Computed values

[MS2] hexagonal titanium diboride (remark: doubtful: it includes the strain energy of another functional's geometry): formation energy = -1.1 eV per atom; vs observed: formation enthalpy -292.6 kJ/mol (298 K)
[HSE06 hybrid DFT] hexagonal Au₅Si (space group P6̄2m, no. 189): calculated band gap = 0.0 eV
[DFT (PBEsol)] tetragonal RbVSe₂ (space group I4̄m2, no. 119) (remark: without LO-TO splitting): highest zone-center phonon = 282 cm⁻¹
[HSE06 hybrid DFT] hexagonal YCdSi (space group P6̄2m, no. 189): calculated band gap = 0.0 eV
[r2SCAN+rVV10] trigonal CaMg₂Sb₂O₈ (space group P3̄, no. 147) (remark: doubtful): hole mass (harmonic mean over directions) = 5.399 m_e
[DFT-LDA] rhombohedral NaAsSe₂ (space group R3m, no. 160): calculated smallest direct gap = 1.221 eV; vs observed: NaAsSe2 (gamma, monoclinic Pc): band gap 1.87 eV (powder, 300 K, diffuse reflectance)
[MACE-MPA-0 (machine-learned potential)] hexagonal La₂InCuSi₂ (space group P6̄m2, no. 187): elastic constant C44 = 45.11 GPa, Poisson's ratio (Hill average) = 0.249, longitudinal speed of sound in a polycrystal = 4.501 km/s, transverse speed of sound in a polycrystal = 2.600 km/s, elastic Debye temperature = 299.0 K
[DFT (PBEsol)] cubic LuCu₄In (space group F4̄3m, no. 216), biaxial ε∥ = +3.6%, (001) plane: lowest optical phonon at the zone centre (negative if imaginary) = 97.93 cm⁻¹
[r2SCAN meta-GGA] monoclinic Cs₄Rb₂OTe₂ (space group C2/m, no. 12): highest zone-centre vibration of the computed cell = 236.5 cm⁻¹, energy of mixing from Cs6OTe2 and Rb6OTe2 in the P-3m1 structure = 5.561 meV/atom
[r2SCAN meta-GGA] Ir5Ru (space group P4/mmm): calculated band gap = 0.0 eV
[HSEsol] trigonal Al₄N₃P (space group P3m1, no. 156): volume = 12 Å³ per atom
[optB88-vdW] orthorhombic PbGe (space group Imm2, no. 44): density of states within about 0.2 eV of the Fermi level = 0.163 states/eV per atom
[r2SCAN meta-GGA] tetragonal LaNiP (space group I4₁md, no. 109), at the lattice parameters of LaNiAs: lowest optical phonon at the zone centre (negative if imaginary) = 81.46 cm⁻¹
[vdW-DF2] RhPt3 (space group I4/mmm): volume = 17 Å³ per atom
[Stillinger-Weber (force field)] Hg2Cd2Se3Te (space group Pm), +1.5% biaxial strain in the (100) plane, other dimensions held: energy relative to the unstrained cell = 4.691 meV/atom, mean in-plane stress, positive in tension = 1.664 GPa
[DFT (PBEsol)] wurtzite MgSe (space group P63mc): mean lattice thermal conductivity at 300 K = 16.04 W/(m K), lattice thermal conductivity across the c axis at 300 K = 15.07 W/(m K), lattice thermal conductivity along the c axis at 300 K = 17.97 W/(m K), mean lattice thermal conductivity at 300 K with a single isotope of each element = 17.10 W/(m K)